First-principles data

At the PBEsol level, CuAgRbBr<sub>4</sub> (I-4m2) shows a mean atomic volume of 34 Å³/atom.
Experiment gives MnSb2S4 (Pnma) a volume of 22.45 Å³/atom (diffraction). According to rev-vdW-DF2, monoclinic MnSb2S4 (C2/m) has a mean atomic volume of 23 Å³/atom.
At the SevenNet-0 (machine-learned potential) level, SnVS<sub>4</sub> (Cmmm) (at 2 GPa) shows a mean atomic volume of 21 Å³/atom.
At the PBEsol level, ReBa<sub>3</sub>H<sub>7</sub> (P6<sub>3</sub>/mmc) shows a mean atomic volume of 18 Å³/atom.
At the MACE-MPA-0 (machine-learned potential) level, Fe<sub>2</sub>Cr<sub>2</sub>C (P4/mmm) (uniaxial strain ε = -1% along [001]) shows a mean atomic volume of 11 Å³/atom.
At the MACE-MPA-0 (machine-learned potential) level, Rh<sub>2</sub>Ni (I4/mmm) shows a mean atomic volume of 13 Å³/atom.
Measurements on PtFe (P4/mmm) find a volume of 13.80 Å³/atom (diffraction). At the SevenNet-l3i5 (machine-learned potential) level, PtFe (Pm-3m) (remark: not the ground state) shows a mean atomic volume of 14 Å³/atom.
At the PBE+U level, Fe<sub>3</sub>MnCo<sub>2</sub>O<sub>8</sub> (R-3m) shows a mean atomic volume of 11 Å³/atom.
According to r2SCAN, NbZrSrBaO<sub>6</sub> (F-43m) has a mean atomic volume of 14 Å³/atom.
According to LDA, CeOTe (F-43m) has a mean atomic volume of 24 Å³/atom.
Measurements on unstrained MgSiO3 (P21/c) find a volume of 10.46 Å³/atom (diffraction). At the SevenNet-l3i5 (machine-learned potential) level, clinoenstatite (MgSiO3) (P21/c) (-0.8% biaxial strain in the (010) plane) shows a mean atomic volume of 11 Å³/atom.
At the PBE level, Ga<sub>5</sub>NiLu<sub>3</sub> (P-62m) (uniaxial strain ε = +1% along [0001]) shows a mean atomic volume of 19 Å³/atom.
According to PBE, MoTiN (I-4m2) (biaxially strained by +0.8% in the (001) plane) has a mean atomic volume of 12 Å³/atom.
According to r2SCAN, WTaN<sub>2</sub> (P-3m1) has a mean atomic volume of 10 Å³/atom.
At the SCAN level, Fe2CoPtNi4 (Pmmm) shows a mean atomic volume of 11 Å³/atom.
In experiments on InN (P63mc), the volume is 15.39 Å³/atom (diffraction). At the PBEsol level, zinc-blende InN shows a mean atomic volume of 16 Å³/atom.